Computed values

ordered CsSnCl2.5I0.5 [Amm2], +2% biaxial strain in the (001) plane | MACE-MPA-0 (machine-learned potential) (remark: without LO-TO splitting) | highest optical phonon frequency at Γ: 258 1/cm
hafnium lead carbide MAX phase, -1.5% biaxial strain in the (0001) plane | DFT (PBEsol) (remark: without LO-TO splitting) | highest optical phonon frequency at Γ: 613 1/cm
hexagonal diamond Sn [P63/mmc], -1.5% biaxial strain in the (0001) plane, other dimensions held | vdW-DF2 (remark: without LO-TO splitting) | highest optical phonon frequency at Γ: 169 1/cm [experiment: unstrained Sn (beta-Sn, body-centred tetragonal, I41/amd): highest zone-centre phonon 125.1 cm⁻¹ (300 K, Raman scattering)]
Cd2AgZn [P4mm] | PET-MAD-S 1.6 (machine-learned potential) (remark: doubtful: it relaxed to a cell whose proportions differ from the given one's by over 8%; without LO-TO splitting) | highest optical phonon frequency at Γ: 153 1/cm